Simulation summary

tetragonal Tl5Te2Br (No. 140) / DSH / calculated largest spacing between adjacent energy levels near the Fermi level: 0.506 eV / calculated energy gap between occupied and unoccupied states: 0.506 eV
tetragonal ZnRh2Mg2(101) slab (No. 127), 13.2 Å film / BEEF-vdW / WF: 4.08 eV
cubic Sr2AlNbO6 (strontium aluminum niobate) (No. 225), germanium substituting for aluminum, 1 in 4 / r²SCAN+D3(BJ) (remark: doubtful) / total magnetization of the cell: 0.333 μ_B / maximum atom-resolved spin moment: 0.098 μ_B
RhAgP2O8 (C2/m), neutral P vacancy, 36-atom cell / GGA-PBEsol / mean radial displacement of the defect's first coordination shell (positive outward): -0.101 Å / maximum host-atom displacement Δr_max: 0.931 Å
V2CrB6 (P6/mmm), (10-10) surface, 8.9 Å film / r²SCAN / net magnetization: 0.13 Bohr magnetons per atom
tetragonal In2ZnAg9 (No. 123), neutral silver self-interstitial, 24-atom cell, from the pure elements / PET-OMat-S (machine-learned potential) / formation energy E_f: 2.61 eV
Ti2CuAl3 (P63/mmc), (10-10) surface, 13.3 Å film / r²SCAN / DOS near E_F (about ±0.2 eV): 0.548 states/eV per atom / spin polarisation of the electronic states near the Fermi level: -26.22 % / maximum atom-resolved spin moment: 0.866 μ_B
orthorhombic Zn2NiSc3(010) slab (No. 65), 13.7 Å film / N12 / WF: 3.55 eV
tetragonal NiCr4V5(101) slab (No. 123), 8.5 Å film / HISS / WF: 3.61 eV
Mn (Cmcm) / r²SCAN / volume per atom: 10.5 A^3/atom; vs measured: Mn (I-43m): volume = 12.21 Å³/atom (298 K, diffraction)
MgYSc (P4/nmm), (100) surface, 8.4 Å film / GGA-PBEsol / E_surf: 1.16 J m⁻²
tetragonal ScSrSb (No. 139), neutral antimony vacancy, 30-atom cell, from the pure elements / GGA-PBEsol / formation energy E_f: 3.92 eV
WAl5 (P6322), As substituting for Al (site 2 of 3), 1 in 40 / GGA-PBEsol / DOS near E_F (about ±0.4 eV): 0.228 states/eV per atom
monoclinic La4Mg3 (No. 10), neutral lanthanum on the magnesium site, 28-atom cell / GGA-PBEsol / mean radial displacement of the defect's first coordination shell (positive outward): 0.117 Å / maximum host-atom displacement Δr_max: 0.121 Å
InGaAsSb (P2221), neutral As vacancy, 32-atom cell, from the pure elements / r²SCAN+D4 / formation energy E_f: 2.78 eV
rhombohedral AuPd2Sr2Ba2 (No. 160) / GGA-PBEsol / formation energy per atom: -0.45 eV atom⁻¹